## Ni₃CuO in Pm3̄m
OFR2 results
D(E) averaged from about 0.4 eV below to about 0.4 eV above EF: 1.097 states/eV per atom

## Ag2RhAu in Cmmm
DFT (PBEsol) results
computed bandgap energy: 0.00 eV

## Cs₄PtO₄ in I4/m, point defect N_O, 1 in 16
HSE06 hybrid DFT results
remark: doubtful: the cell isn't fully relaxed
D(E) averaged from about 0.4 eV below to about 0.4 eV above EF: 0.222 states/eV per atom

## AgTaCl₆ in R3̄, point defect Au_Ag, 1 in 4
r2SCAN meta-GGA results
computed largest Eg near the Fermi energy: 1.448 eV
computed E_LUMO − E_HOMO: 1.448 eV

## FrSnAs in P6₃mc
PET-MAD-S 1.6+D3(BJ) (machine-learned potential) results
remark: without LO-TO splitting
highest optical phonon frequency at Γ: 200 cm⁻¹

## Tl₃FeCl₅ in Fmmm, neutral point defect Va_Tl (9-fold site), 36-atom cell
r2SCAN meta-GGA results
total spin magnetic moment of the cell: 17 μB
largest local magnetic moment (spin contribution): 3.596 μB

## AuAg3 in I4/mmm
MN12-L results
remark: doubtful
D(E) averaged from about 0.4 eV below to about 0.4 eV above EF: 0.261 states/eV per atom

## MgFeRhPt in F-43m, (110) surface, 8.6 Å film
HISS results
remark: doubtful: it includes the strain energy of another functional's geometry
surface energy γ: 1.71 J/m²

## TaW₅Mo₂ in I4/mmm, neutral point defect Va_Mo, 32-atom cell, from the pure elements
HSE06 hybrid DFT results
remark: doubtful: it includes the strain energy of another functional's geometry
E_form: 4.96 eV

## ordered GaTe₀.₂₅Se₀.₂₅S₀.₅, point defect Sb_Se in a sheet, 1 in 4
MS1 results
remark: doubtful
ionisation energy: 5.50 eV

## β-MoTe₂
r²SCAN+SOC results
computed bandgap energy: 0.00 eV
lab value: MoTe2 (P21/m): band gap = 0.01 eV (film, 1 layer, Arrhenius fit of resistance near charge neutrality)

## Cs₃CuF₆ in P1̄, point defect Cl_F (site 3 of 3), 1 in 18
r2SCAN meta-GGA results
remark: doubtful: it includes the strain energy of another functional's geometry
substitution energy: 1.83 eV

## 3R-AgAlO₂, point defect Hg_Al, 1 in 7
rev-vdW-DF2 results
total spin magnetic moment of the cell: 0.996 μB
largest local magnetic moment (spin contribution): 0.135 μB

## NiSiO₃ in C2/c, (001)-oriented surface, 7.3 Å film
r²SCAN+rVV10 results
magnetic moment: 0.40 μB per atom

## LaSc₃H₄I₈ in Imm2
DFT-LDA results
remark: doubtful: it includes the strain energy of another functional's geometry
energy of mixing ΔE_mix (reference states: LaHI₂ and ScHI₂, both in space group P63/mmc): 31.69 meV atom⁻¹

## ZrNi2In5 in C2/m
HSE06 hybrid DFT results
D(E) averaged from about 0.4 eV below to about 0.4 eV above EF: 0.269 states/eV per atom

## YAl₄Sn in F4̄3m
MVS results
D(E) averaged from about 0.4 eV below to about 0.4 eV above EF: 0.504 states/eV per atom

## Cs₂SeS₂ in Cmc2₁, point defect As_S, 1 in 12
mBEEF results
computed largest Eg near the Fermi energy: 1.064 eV
computed E_LUMO − E_HOMO: 1.064 eV

## TaW2Mo in Immm
EAM (force field) results
G_VRH: 121.3 GPa
Hill Young's modulus EH: 314.7 GPa
νH: 0.297
polycrystalline P-wave velocity: 5.062 km s⁻¹
transverse acoustic velocity vT in polycrystalline form: 2.718 km s⁻¹
ΘD (elastic): 356.4 K

## Ge₉C in Cm, (010)-oriented surface, 7.7 Å film
DFT (PBEsol) results
surface energy γ: 0.94 J/m²

## InSbS4 in P2/m
r²SCAN+rVV10 results
lattice constant a: 5.900 Å
b lattice parameter: 3.666 Å
lattice parameter c: 6.382 Å
theoretical density: 4.389 g/cm³
avg. NN distance rNN: 2.539 Å
lattice parameter β (conventional cell): 90.21 degrees

## Cr₅Ge₃C in P6₃/mcm, point defect Mo_Cr (8-fold site), 1 in 20
DFT (PBEsol) results
lattice constant a: 7.027 Å
lattice parameter c: 4.942 Å
avg. dopant–NN distance (8 neighbors): 2.525 Å
relative variation of the volume per atom: 1.381 %

## NiAs-type ScTe
r2SCAN meta-GGA results
lattice constant a: 4.142 Å
lattice parameter c: 6.909 Å
lab value: a = 4.12, c = 6.748 Å (NiAs type, 298 K)

## Hf3Ti3C2N4 in P3m1
TM results
D(E) averaged from about 0.4 eV below to about 0.4 eV above EF: 0.318 states/eV per atom

## In3Ga2AsSb4 in Cm, (010) surface, 6.7 Å film
MACE-MPA-0+D3(BJ) (machine-learned potential) results
surface energy γ: 0.61 J/m²

## YLuGe2O7 in C2, neutral O vacancy (site 2 of 4), 33-atom cell, from the pure elements
DFT (PBEsol) results
E_form: 3.93 eV

## La₃RhSe₂ in I4/mmm, (110)-oriented surface, 12.1 Å film
HSEsol results
remark: doubtful: it includes the strain energy of another functional's geometry
surface energy γ: 0.62 J/m²

## TiSiO₄ in P4̄2₁m, (100)-oriented surface, 6.6 Å film
r²SCAN+D3(BJ)-ATM results
electron affinity (EA): 5.45 eV

## CdO in P6₃/m, (0001)-oriented surface, 7.4 Å film
PBEsol+D3(BJ) results
remark: doubtful: it includes the strain energy of another functional's geometry
surface energy γ: 0.95 J/m²
lab value: CdO (Fm-3m): mean surface energy = 0.5 J/m² (rough surface enthalpy from heat of dissolution of powder, heat of solution calorimetry)

## HfNbAg in P4/nmm
DFT (PBEsol) results
mean atomic volume: 18.3 Å³ per atom

## CmCl₃ in P6₃/m, (101̄0)-oriented surface, 6.4 Å film
HSE12 results
largest local magnetic moment (spin contribution): 6.767 μB

## Mn₂Ni₄Zn₃ in C2/m, (001)-oriented surface, 14.7 Å film
HSE06 hybrid DFT results
remark: doubtful: it includes the strain energy of another functional's geometry
surface energy γ: 1.51 J/m²